Calculated properties

[DFT-r2SCAN] Al₅Cu (No. 164), uniaxial ε_[0001] = -4.5%, ε_⊥ = 0 (remark: without LO-TO splitting): highest zone-center phonon = 392 cm⁻¹
[PET-MAD-S 1.6 (machine-learned potential)] Zn₃Zr (No. 225) (remark: without LO-TO splitting): highest zone-center phonon = 205 cm⁻¹
[DFT-PBEsol] AgRu (No. 65): volume = 15.1 Å³ per atom
[DFT-PBE] NaS (No. 225), at p = 6 GPa: volume = 19.6 Å³ per atom; vs experiment: NaS (R-3m) at ambient pressure: volume 26.23 Å³/atom (diffraction)
[PET-OMat-S (machine-learned potential)] CuAu-ordered Ga₂AsSb (No. 115), under biaxial strain of +2% in the (001) plane: lowest optical phonon at the zone centre (negative if imaginary) = 64.06 cm⁻¹
[rigid-ion Morse (force field)] rutile GeO₂ (No. 136), under biaxial strain of +2.4% in the (001) plane: energy relative to the unstrained cell = 15.34 meV/atom, mean in-plane stress, positive in tension = 10.21 GPa
[PET-MAD-S 1.6 (machine-learned potential)] RhSn (P63/mmc): volume = 19.0 Å³ per atom; vs experiment: RhSn (P213): volume 16.90 Å³/atom (diffraction)
[PBE+D3(BJ)] Mo₃NbS₈ (No. 187), [0001] axis strained uniaxially by -1.5%: density of states within about 0.4 eV of the Fermi level = 0.190 states/eV per atom
[MACE-MPA-0 (machine-learned potential)] RuZrSr₂O₆ (No. 87), [001] axis strained uniaxially by +0.8%: volume = 13.5 Å³ per atom
[DFT-PBE] NbTiPb₂O₆ (No. 123): density of states within about 0.2 eV of the Fermi level = 0.274 states/eV per atom
[PET-OMat-S (machine-learned potential)] delta-WN (P-6m2): bulk modulus = 374 GPa; vs experiment: bulk modulus 342 GPa (powder, hydrostatic volume compression)
[DFT-PBEsol] Pb₇S₄Se₃ (No. 166), R3̄m ordered phase, 14% dissimilar pairs: density = 8.049 g/cm³, mean distance to the nearest neighbour = 2.984 Å, lattice constant a = 4.230 Å, lattice constant c = 72.52 Å
[MACE-MPA-0 (machine-learned potential)] SnZrHfGeO₈ (No. 82) (remark: without LO-TO splitting): highest zone-center phonon = 708 cm⁻¹
[DFT-PBEsol] ZnMg (No. 166), at p = 5 GPa: volume = 16.5 Å³ per atom
[PET-OMat-S (machine-learned potential)] DyTaO4 (P2/c), +1% biaxial strain in the (010) plane: volume = 12.7 Å³ per atom; vs experiment: unstrained DyTaO4 (P2/c): volume 12.36 Å³/atom (diffraction)
[MACE-MPA-0 (machine-learned potential)] Ni₂PdTiGe₄ (No. 6): shear modulus (Hill average) = 32.45 GPa, Young's modulus (Hill average) = 88.85 GPa, Poisson's ratio (Hill average) = 0.369, longitudinal speed of sound in a polycrystal = 4.526 km/s, transverse speed of sound in a polycrystal = 2.064 km/s, elastic Debye temperature = 278.9 K
[rVV10] NiCoMnSi (No. 216): formation energy = -0.30 eV per atom
[MACE-MPA-0 (machine-learned potential)] zinc-blende GaAs (F-43m), +2% biaxial strain in the (110) plane, other dimensions held: lowest optical phonon at the zone centre (negative if imaginary) = 231.7 cm⁻¹
[PBE0] Ti₂ZrHfO₈ (No. 21), [010] axis strained uniaxially by +2%: theoretical smallest direct gap = 4.544 eV
[DFT-r2SCAN] Ba2ZrSnO6 (Fm-3m), +2.4% shear strain between [001] and [110]: energy relative to the unstrained cell = 2.501 meV/atom, shear stress = 2.312 GPa
[MACE-MPA-0 (machine-learned potential)] ZrNb3C2N2 (Pm): shear modulus (Hill average) = 87.36 GPa, Young's modulus (Hill average) = 238.2 GPa, Poisson's ratio (Hill average) = 0.363, longitudinal speed of sound in a polycrystal = 7.372 km/s, transverse speed of sound in a polycrystal = 3.415 km/s, elastic Debye temperature = 504.5 K
[PET-OMat-S (machine-learned potential)] hcp Au (P63/mmc), +1.6% biaxial strain in the (11-20) plane, other dimensions held: lowest optical phonon at the zone centre (negative if imaginary) = 21.45 cm⁻¹
[DFT-r2SCAN] SiTa (No. 119): volume = 16.7 Å³ per atom
[DFT-PBE] Bi2O3 (P-3m1), at 1.5 GPa (remark: without LO-TO splitting): highest zone-center phonon = 410 cm⁻¹